hcp Tl: theory against experiment

Band gap
- expt.: 0 eV (a metal, no gap)
- calculated, RPBE: 0.00 eV
- calculated, DFT (LDA): 0.00 eV
- calculated, PBE+D3(BJ): 0.00 eV
- calculated, LDA (VWN): 0.00 eV
- calculated, vdW-DF-C09: 0.00 eV
- calculated, MS2: 0.00 eV
- calculated, DFT (r2SCAN): 0.00 eV
- calculated, revPBE+D3(BJ): 0.00 eV
- calculated, BLYP: 0.00 eV
- calculated, DFT-PBEsol: 0.00 eV
- calculated, r2SCAN+D3(BJ): 0.00 eV
- calculated, WC: 0.00 eV
- calculated, DFT-PBE: 0.00 eV
- calculated, revPBE+SOC: 0.00 eV

Debye temperature
- expt.: 96 K (hexagonal)
- expt.: 78.5 K (α, A3)
- expt.: 90 K (from measurements near half the Debye temperature)
- expt.: 78 K (calorimetric, limit T to 0 K)
- calculated, revTPSS: 88.7 K
- calculated, DFT-PBE: 74.52 K
- calculated, PET-OMat-S (machine-learned potential): 51.73 K
- calculated, RPBE: 72.4 K
- calculated, vdW-DF3-opt2: 81.7 K
- calculated, DFT-PBEsol: 80.6 K
- calculated, LAK: 71.4 K
- calculated, hybrid DFT (HSE06): 92.3 K
- calculated, SCAN: 69.4 K
- calculated, revPBE+D3: 90.7 K
- calculated, DFT (LDA): 80.5 K
- calculated, DFT (r2SCAN): 75.4 K
- calculated, r2SCAN+D4: 78.2 K
- calculated, MS2: 80.7 K

Shear modulus
- expt.: 2.71 GPa
- expt.: 5.3 GPa (single crystal, Hill average of measured single-crystal constants)
- calculated, hybrid DFT (HSE06): 8.23 GPa
- calculated, BLYP: 3.27 GPa
- calculated, r2SCAN+D3(BJ): 4.94 GPa
- calculated, MS2: 6.7 GPa
- calculated, DFT-PBEsol: 6.28 GPa
- calculated, r2SCAN+D3: 6.43 GPa
- calculated, r2SCAN+D4: 6.21 GPa
- calculated, DFT (LDA): 6.85 GPa
- calculated, rVV10: 6.18 GPa
- calculated, DFT-PBE: 5.26 GPa
- calculated, DFT (r2SCAN): 5.73 GPa
- calculated, optB86b-vdW: 7.03 GPa
- calculated, r2SCANh: 8.41 GPa
- calculated, optB88-vdW: 6.21 GPa

Density
- expt.: 11.85 g/cm³ (hex)
- calculated, DFT (r2SCAN): 11.28 g/cm³
- calculated, r2SCAN+rVV10: 11.69 g/cm³
- calculated, DFT-PBE: 10.91 g/cm³
- calculated, DFT-PBEsol: 11.84 g/cm³

C44
- expt.: 7.3 GPa (hcp, 300 K)
- expt.: 7.26 GPa (hexagonal, single crystal, 300 K, adiabatic)
- expt.: 7.2 GPa (hexagonal, single crystal, 298 K)
- expt.: 7.27 GPa (alpha, hcp, single crystal, 295 K, adiabatic)
- calculated, SCAN: 7.4 GPa
- calculated, OFR2: 7.9 GPa
- calculated, vdW-DF3-opt2: 8 GPa
- calculated, DFT-PBE: 8.03 GPa
- calculated, optB86b-vdW: 8.3 GPa
- calculated, revPBE+D3(BJ): 10.57 GPa
- calculated, DFT-PBEsol: 9.79 GPa
- calculated, hybrid DFT (HSE06): 9.5 GPa
- calculated, DFT (LDA): 9.3 GPa
- calculated, rev-vdW-DF2: 7.9 GPa
- calculated, revTPSS: 9.5 GPa
- calculated, DFT (r2SCAN): 7.3 GPa
- calculated, vdW-DF-cx: 8.8 GPa
- calculated, RPBE: 5.8 GPa

Poisson's ratio
- expt.: 0.45 (polycrystal, 295 K)
- expt.: 0.454 (hcp)
- expt.: 0.46 (hcp)
- expt.: 0.428 (single crystal, Hill average of measured single-crystal constants)
- calculated, DFT (LDA): 0.425
- calculated, HSE06+D3: 0.398
- calculated, revPBE+D3: 0.382
- calculated, hybrid DFT (HSE06): 0.378
- calculated, DFT (r2SCAN): 0.417
- calculated, vdW-DF-cx: 0.408
- calculated, optB88-vdW: 0.404
- calculated, optB86b-vdW: 0.401
- calculated, DFT-PBEsol: 0.418
- calculated, DFT-PBE: 0.409
- calculated, revPBE+D3(BJ): 0.39
- calculated, MS2: 0.416
- calculated, SCAN: 0.428
- calculated, rVV10: 0.406